Simulation summary

As measured, CdBi2O6 (P321) at ambient pressure has a volume of 13.93 Å³/atom (diffraction). We ran r²SCAN on CdBi2O6 (P-31m) (at 7.5 GPa) and found that its volume is 13 Å^3/atom.
When Au5Al3 intermetallic (Cmmm) is calculated with r²SCAN, the volume is 16 Å^3/atom.